Simulation summary

We ran DFT (LDA) on Ru1 Si2 (Fm-3m, no. 225) (remark: without LO-TO splitting) and found that its highest zone-center phonon is 270 cm⁻¹.
In the lab, CdAl2S4 (I-4) shows a highest zone-centre phonon of 447 cm⁻¹ (at room temperature, by Raman scattering, on a single crystal). When spinel CdAl2S4 (Fd-3m, no. 227) is calculated with PET-OMat-S (machine-learned potential) (remark: without LO-TO splitting), the highest zone-center phonon is 408 cm⁻¹.
When ordered Sc0.5In0.5N (P3m1, no. 156) is calculated with optB88-vdW (remark: without LO-TO splitting), the highest zone-center phonon is 556 cm⁻¹.
We ran DFT-PBEsol on ordered In0.5Ga0.5N (P3m1, no. 156) (remark: without LO-TO splitting) and found that its highest zone-center phonon is 647 cm⁻¹.